First-principles data

Task: estimate the GLLB-SC result for SnSi5C6 [P31m, trigonal].
Answer: theoretical energy gap 4.0 eV

Task: estimate the r²SCAN result for a (110) slab of B2 LuAu [Pm-3m, cubic] (9.8 Å film).
Answer: theoretical energy gap 0.0 eV
Experiment gives bulk LuAu (CsCl type, Pm-3m) a band gap of 0 eV (a metal, no gap).

Q: What does HSE06@PBE give for ordered Ga0.5Al0.5N [P3m1, trigonal]?
A: The theoretical energy gap is 4.2 eV.

Q: What does HSEsol give for RbAuI3 [C2/m, monoclinic]?
A: The theoretical energy gap is 0.8 eV.
Experimentally, it has a band gap of 1.11 eV (distorted double perovskite, monoclinic, powder absorption spectroscopy).

Task: estimate the HSE06@PBE result for a (110) slab of cesium silicofluoride [Fm-3m, cubic] (12.5 Å film).
Answer: theoretical energy gap 8.5 eV

Task: estimate the HSE06@PBE result for a (0001) slab of beta-trigermanium tetranitride (7.7 Å film).
Answer: theoretical energy gap 2.1 eV

Q: What does HSE06@PBE give for CsGeI3 [R3m]?
A: The theoretical energy gap is 1.4 eV.
Experiment gives CsGeI3 (R3m) a band gap of 1.6 eV.

Task: estimate the LDA result for a (010) slab of TiMo [Cmmm, orthorhombic] (4.6 Å film).
Answer: theoretical energy gap 0.0 eV

Task: estimate the HSE result for ilmenite-type magnesium metasilicate.
Answer: theoretical energy gap 8.0 eV
In the lab, MgSiO3 (enstatite, Pbca) shows a band gap of 8.8 eV (300 K, normal-incidence specular reflectance).

Task: estimate the r²SCAN result for a (11-20) slab of In2NP [R3m, rhombohedral] (7.6 Å film).
Answer: theoretical energy gap 0.8 eV

Task: estimate the r²SCANh result for ScGaBi2O6 [R3, rhombohedral].
Answer: theoretical energy gap 4.1 eV

Q: What does HSE give for an atomically thin sheet of tantalum(IV) telluride?
A: The theoretical energy gap is 0.0 eV.

Q: What does WC give for PdPtGe2 [Pmn21]?
A: The theoretical energy gap is 0.0 eV.

Task: estimate the GGA-PBE result for a (11-20) slab of InAl2P3 [P3m1, trigonal] (6.0 Å film).
Answer: theoretical energy gap 0.6 eV

Q: What does r²SCAN give for YSc3B8 [P6/mmm, hexagonal]?
A: The theoretical energy gap is 0.0 eV.

Task: estimate the rev-vdW-DF2 result for a (11-20) slab of PbCdSeTe [R3m, rhombohedral] (6.4 Å film).
Answer: theoretical energy gap 1.6 eV